{"formula": "Sc6Zn2Al3In", "sg": "I4mm", "xc": "PET-MAD-S 1.6 (machine-learned potential)", "shear sound speed (polycrystalline) [km/s]": 3.161, "Θ_D (elastic) [K]": 388.0}
{"formula": "tetragonal CuAg₂AsTe₄", "sg": "I4̄", "case": "(110) biaxial strain, ε_∥ = +2%, ε_⊥ = 0", "xc": "DFT (PBEsol)", "minimum optical phonon frequency ω_min at the Γ point (imaginary modes negative) [cm^-1]": 33.93}
{"formula": "HfGeO4", "sg": "Cmmm", "xc": "hybrid DFT (HSE06)", "calculated E_g^dir [eV]": 3.392}
{"formula": "monoclinic Zn₂MgPbSe₂Te₂", "sg": "Cm", "case": "constrained to the PbZn₂CdSe₂Te₂ lattice", "xc": "PET-OMat-S (machine-learned potential)", "remark": "doubtful: this method may have relaxed the cell to another structure than the given one", "minimum optical phonon frequency ω_min at the Γ point (imaginary modes negative) [cm^-1]": 28.70}
{"formula": "orthorhombic NiPtB₂", "sg": "Pmn2₁", "xc": "optB86b-vdW", "calculated band gap E_g [eV]": 0.00}
{"formula": "monoclinic Al₃CuIrMo", "sg": "P2/m", "xc": "PBEsol+SOC", "near-Fermi-level density of states (DOS, window half-width ≈ 0.2 eV) [states/eV per atom]": 0.611}
{"formula": "tetragonal PdPtHf₄", "sg": "P4/mmm", "xc": "PBEsol+DMFT", "largest local d moment surviving at long times in the paramagnet [μB]": 0.015, "maximum instantaneous local moment of a d shell [μB]": 0.808, "quasiparticle mass enhancement": 1.004}
{"formula": "orthorhombic Pb₂Hf", "sg": "Cmcm", "xc": "HSEsol+SOC", "near-Fermi-level density of states (DOS, window half-width ≈ 0.2 eV) [states/eV per atom]": 0.284}
{"formula": "orthorhombic disilicon dinitride oxide", "sg": "Cmc2₁", "case": "(100) biaxial strain, ε_∥ = +1.6%, ε_⊥ = 0", "xc": "PET-MAD-S 1.6 (machine-learned potential)", "E_strain [meV/atom]": 6.029, "mean biaxial stress (tension positive) [GPa]": 5.163}
{"formula": "MnCoNi4", "sg": "Pmm2", "case": "at 5 GPa", "xc": "DFT (PBEsol)", "near-Fermi-level density of states (DOS, window half-width ≈ 0.2 eV) [states/eV per atom]": 1.466, "degree of spin polarisation around E_F [%]": -7.21, "maximum local spin moment [μB]": 1.972}
{"formula": "hexagonal Zn₃Pt", "sg": "P6₃/mmc", "xc": "PET-MAD-S 1.6 (machine-learned potential)", "K_0 [GPa]": 121}
{"formula": "MoSi2-type Ti2Pd", "sg": "I4/mmm", "case": "-0.75% uniaxial strain along [100]", "xc": "PET-OMAD-S (machine-learned potential)", "volume per atom [Å^3/atom]": 15.5, "lab value": "unstrained Ti2Pd (I4/mmm): volume 16.00 Å³/atom (diffraction)"}